Calculated properties

Calculations on Nb₂SiB₂ (space group #59) with DFT-PBEsol yield a magnetic moment of 0.00 μB per atom.

Calculations on Ca₁₁Sb₁₂O₄₁ (space group #156) with DFT-HSE06 yield a magnetic moment of 0.00 μB per atom.

With DFT-HSE06, we obtain for Al15Ti8NbO40 (space group Pm) a calculated band gap with spin-orbit coupling of 1.47 eV, a density of 3.83 g/cm³ and an energy above competing phases of 40 meV/atom.

With r2SCAN+rVV10, we obtain for TlAgSe₂ (space group #33) a density of 6.79 g/cm³, an energy above competing phases of 32 meV/atom and a cohesive energy of 2.94 eV/atom.

With r2SCANh, we obtain for PbMg₈Cd₁₅Zn₈O₃₂ (space group #12) a volume of 11.3 Å³ per atom.

Calculations on NiAs-type lanthanum monoiodide (face: (0 0 1)) with r2SCAN+rVV10 yield a share of the equilibrium shape on {0001} of 12 %.

Calculations on W₂Pt₂C (space group #166) with DFT-r2SCAN yield a bulk modulus of 297 GPa.

With r2SCAN+U+rVV10, we obtain for Y₂V₂Si₃O₁₂ (space group #142) a shear modulus of 85 GPa and a Young's modulus of 219 GPa.

Calculations on TlMgF3 (space group Fd-3m) with r2SCAN+rVV10 yield a formation energy of -3.07 eV per atom.

With r2SCAN+rVV10, we obtain for CuMg₃AlTe₅ (space group #4) a magnetic moment of 0.00 μB per atom.

With a hybrid's calculation of manganese's light (HSE06 ΔSCF on r2SCAN+U's structure, scaled to measurement), we obtain for Mg₂ZnO₃ (space group #63) an energy of Mn²⁺'s emission of 1.71 eV.

With DFT-r2SCAN, we obtain for Nb8Rh8GaGe7 (space group F-43m) a formation energy of -0.63 eV per atom.